Simulation summary

| Formula | Space group | Case | Method | Remark | Result | lab value |
|---|---|---|---|---|---|---|
| cubic La2CuSi | Fm-3m | - | HSE06 hybrid DFT | doubtful: it includes the strain energy of another functional's geometry | ΔH_f -0.44 eV/atom | - |
| hexagonal Ni3In2Ge | P6/mmm | keeping the Ni3In2Sn lattice | HSE06 hybrid DFT | - | net spin moment 0.12 μB/atom | - |
| orthorhombic Hf4Sn2Bi3Sb3 | Fmm2 | - | DFT (PBEsol) | - | average volume per atom 24.3 Å³/atom | - |
| BeO | Pm-3n | - | DFT (PBEsol) | without LO-TO splitting | ω_max(Γ) 1020 1/cm | BeO (bromellite, P63mc): highest zone-centre phonon 1097 cm⁻¹ (Raman) |
| Sn9C | R3m | - | r²SCAN+rVV10+SOC | - | ΔH_f 0.38 eV/atom | - |
| H4SnAs2F2 | C2/m | - | r²SCAN+rVV10 | doubtful: it includes the strain energy of another functional's geometry | ΔH_f -0.62 eV/atom | - |
| cubic MgO2 | - | - | HSE06 hybrid DFT | - | computed smallest direct gap 6.328 eV | MgO2 (Pa-3): optical gap 4.41 eV (nanostructure, UV-Vis absorption) |
| orthorhombic Ni2GeSi | Pmc21 | - | OFR2 | - | density of electronic states g(E) within roughly 0.2 eV on either side of the Fermi level 0.264 states/eV per atom | - |
| monoclinic Sr2ZnO2I2 | C2/m | - | PET-MAD-S 1.6 (machine-learned potential) | - | Voigt–Reuss–Hill shear modulus 15.77 GPa; Young's modulus E in the Hill approximation 41.18 GPa; ν_VRH 0.306; longitudinal sound velocity v_l (polycrystalline) 3.346 km/s; shear sound speed (polycrystalline) 1.770 km/s; Debye characteristic temperature from elastic data 202.0 K | - |
| trigonal Ba3Mg2Cu2P4 | P-3m1 | - | r2SCAN meta-GGA | doubtful: the gap is so narrow that the bands may be inverted | directionally averaged hole effective mass (harmonic mean) 0.234 m₀ | - |
| orthorhombic MgIn3Ga2O8 | Imm2 | - | r²SCAN-L | - | density of electronic states g(E) within roughly 0.4 eV on either side of the Fermi level 0.096 states/eV per atom; mixing energy relative to MgGa5O8 and MgIn5O8 in the F-43m structure 17.63 meV/atom | - |
| Hf2Sn | I4/mmm | - | optB88-vdW | - | ΔH_f -0.29 eV/atom | - |